We ran HSE06 on tetragonal TiBaO₃ (uniaxially strained by -2% along [001]) and found that its calculated energy gap is 3.21 eV. Experimentally, unstrained TiBaO3 (P4mm) has a band gap of 3.2 eV.
We ran r²SCAN+rVV10 on HfTiSi2 (space group Cmmm) and found that its calculated energy gap is 0.00 eV.
When WTiO₅ (space group No. 107) (9 GPa) is calculated with HSE06, the calculated energy gap is 2.18 eV.
When Hf2NbTi2C5 (space group Imm2) (+2% biaxial strain in the (001) plane) is calculated with PBE, the calculated energy gap is 0.00 eV.
We ran PBE0 on AgLiS₂ (space group No. 58) and found that its calculated energy gap is 1.70 eV.
We ran revPBE on a sheet of InCl and found that its calculated energy gap is 2.96 eV.
We ran HSEsol on a 2D sheet of HfTe₂ and found that its calculated energy gap is 0.00 eV.
We ran HSE06 on a 2D sheet of CuS (in the FeS lattice) and found that its calculated energy gap is 0.00 eV.
We ran HSE06@PBE on Li2NbBiO6 (space group R-3) and found that its calculated energy gap is 2.99 eV.
When antifluorite Li₂Se is calculated with LDA, the calculated energy gap is 2.81 eV.
When ScAgF₄ (space group No. 123) is calculated with PBE, the calculated energy gap is 2.39 eV.
We ran rev-vdW-DF2 on VWSe₃Te (space group No. 156) (in the WMoSe₃Te lattice) and found that its calculated energy gap is 0.00 eV.